revPBE+D3(BJ) gives Ca$_2$SO [P4/mmm] a volume of 18 Å³ per atom.
RPBE predicts that epsilon-titanium hydride ([001]–[110] shear strain: +3.38%) (remark: without LO-TO splitting) has a highest zone-center phonon of 1332 cm⁻¹.
PBE+D3(BJ) gives BaAlGa [P-6m2] a volume of 30 Å³ per atom.
As measured, unstrained ZnTe (F-43m) has a hole mass of 0.6 m_e (300 K). LDA predicts that zinc-blende ZnTe (-3.6% (001) biaxial strain) has a hole mass (harmonic mean over directions) of 0.171 m_e.
Measurements on InP (F-43m) at ambient pressure find a volume of 25.27 Å³/atom (diffraction). GFN1-xTB (tight binding) gives zinc-blende InP [F-43m] (at 6 GPa) a volume of 25 Å³ per atom.
PBEsol predicts that HfNiGe [F$\bar{4}$3m] has an elastic constant C44 of 93.90 GPa, a Poisson's ratio (Hill average) of 0.261, a longitudinal speed of sound in a polycrystal of 5.140 km/s, a transverse speed of sound in a polycrystal of 2.925 km/s and an elastic Debye temperature of 383.2 K.
PBEsol gives CsCl-type ScCd a bulk modulus of 76 GPa.
PBEsol gives Li8SO3 [Pm-3m] an elastic Debye temperature of 752.1 K.
PBEsol predicts that lithium borocarbide [P6$_3$/mmc] (uniaxially strained by +1% along [1$\bar{1}$00]) has a volume of 8 Å³ per atom.
r2SCAN gives SbAuPdSn [P3m1] a density of states within about 0.2 eV of the Fermi level of 0.379 states/eV per atom, a mean Fermi velocity of 8.971 10⁵ m/s, a shear modulus (Hill average) of 28.98 GPa, a Young's modulus (Hill average) of 79.26 GPa, an elastic constant C11 of 132.6 GPa and an elastic constant C12 of 90.41 GPa.
PBEsol gives cesium hexafluorogermanate [Fm$\bar{3}$m] a lowest optical phonon at the zone centre (negative if imaginary) of 61.03 cm⁻¹.
As measured, Cd (P63/mmc) has a = 2.979, c = 5.617 Å (293 K) and a density of 8650 kg/m³ (hcp, 293 K). r2SCAN predicts that hcp cadmium [P6$_3$/mmc] has a lattice constant a of 2.963 Å, a lattice constant c of 5.791 Å, a density of 8.479 g/cm³ and a mean distance to the nearest neighbour of 2.963 Å.
r2SCAN predicts that MgAuSn [P6$_3$mc] has a density of states within about 0.2 eV of the Fermi level of 0.326 states/eV per atom, a Drude plasma energy (mean over directions) of 6.094 eV, a Drude plasma energy (in the basal plane) of 6.317 eV, a Drude plasma energy (along c) of 5.621 eV, a resistivity times mean free path, ρλ (mean over directions) of 13.56 10⁻¹⁶ Ω m² and a resistivity times mean free path, ρλ (in the basal plane) of 12.75 10⁻¹⁶ Ω m².
Experimentally, NiAs (P63/mmc) has a formation enthalpy of -73.291 kJ/mol (single crystal, 298.15 K). r2SCAN predicts that nickeline (nickel arsenide) [P6$_3$/mmc] has a formation energy of -0.3 eV per atom.
PBEsol gives RuNbN [P4/nmm] a volume of 12 Å³ per atom.
PBE gives GaAlPSb [P3m1] a volume of 25 Å³ per atom.
Experiment gives GaP (zincblende, F-43m) at ambient pressure an electron mass of 0.35 m_e (X minimum). PBEsol gives zinc-blende gallium phosphide [F$\bar{4}$3m] (at 0.5 GPa) an electron effective mass of 0.32 electron masses.
LDA predicts that aluminum niobate [C2/c] has a formation energy of -3.2 eV per atom.
In the lab, unstrained GaSb (zincblende, F-43m) shows a band gap of 0.75 eV (300 K, direct). PBEsol gives gallium antimonide-I (+2% biaxial strain parallel to (110), zero out-of-plane strain) a computed band gap of 0.0 eV.
Experimentally, unstrained CdTe (F-43m) has an electron mobility of 1100 cm²/(V s) (300 K). Experimentally, unstrained CdTe (zinc blende, F-43m) has a hole mobility of 100 cm²/(V s) (approximate). PBEsol on HSE06 bands+SOC predicts that cubic cadmium telluride (+1.2% (001) biaxial strain) has an electron mobility at 300 K (mean over directions) of 1291 cm²/(V s), an electron mobility at 300 K (in the strained plane, on average) of 1286 cm²/(V s), an electron mobility at 300 K (normal to the strained plane) of 1301 cm²/(V s), a hole mobility at 300 K (mean over directions) of 114.7 cm²/(V s), a hole mobility at 300 K (in the strained plane, on average) of 101.7 cm²/(V s) and a hole mobility at 300 K (normal to the strained plane) of 140.6 cm²/(V s).
PBEsol gives NiAgIr$_2$ [P4/mmm] a density of states within about 0.2 eV of the Fermi level of 1.403 states/eV per atom, a shear modulus (Hill average) of 95.72 GPa, a Young's modulus (Hill average) of 255.8 GPa, an elastic constant C11 of 380.9 GPa, an elastic constant C12 of 225.5 GPa and an elastic constant C13 of 211.8 GPa.
Measurements on MgO (Fm-3m) find a band gap of 7.8 eV (magnesia). HSE06@PBE gives periclase (magnesium oxide) a computed band gap of 6.5 eV.
PBE+SOC gives Ag [Fm-3m] (+3% shear strain between [001] and [110]) (remark: doubtful) an energy relative to the unstrained cell of 1.146 meV/atom.
PBEsol predicts that hexagonal close-packed zinc (at 4 GPa) has a lowest optical phonon at the zone centre (negative if imaginary) of 76.88 cm⁻¹.
Experimentally, AlN (P63mc) has a volume of 10.43 Å³/atom (diffraction). PBE gives wurtzite AlN [P63mc] a volume of 11 Å³ per atom.
PBEsol gives rock-salt lanthanum monotelluride [Fm$\bar{3}$m] an elastic constant C44 of 7.75 GPa and a Poisson's ratio (Hill average) of 0.335.
SevenNet-l3i5 (machine-learned potential) predicts that TaNb$_2$CN$_2$ [P$\bar{6}$m2] has an elastic constant C44 of 137.8 GPa, a Poisson's ratio (Hill average) of 0.298, a longitudinal speed of sound in a polycrystal of 7.277 km/s, a transverse speed of sound in a polycrystal of 3.900 km/s and an elastic Debye temperature of 578.2 K.
LDA predicts that Heusler LiPd$_2$Ge (uniaxially strained by -1% along [001]) has a density of states within about 0.2 eV of the Fermi level of 0.450 states/eV per atom and a mean Fermi velocity of 7.044 10⁵ m/s.
When SrS (Fm-3m) at ambient pressure is measured, the volume is 27.14 Å³/atom (diffraction). PBEsol gives rock-salt strontium sulfide (at 4 GPa) a volume of 25 Å³ per atom.
Experiment gives SiC (R3m) a volume of 10.34 Å³/atom (diffraction). r2SCAN gives silicon carbide [P$\bar{6}$m2] a volume of 9 Å³ per atom.
Measurements on SrF2 (Fm-3m) at ambient pressure find a volume of 16.26 Å³/atom (diffraction). LDA gives cubic strontium fluoride [Fm$\bar{3}$m] (at 6 GPa) a volume of 14 Å³ per atom.
PBEsol predicts that TaZrC$_2$ [P$\bar{4}$m2] has a formation energy of -0.2 eV per atom.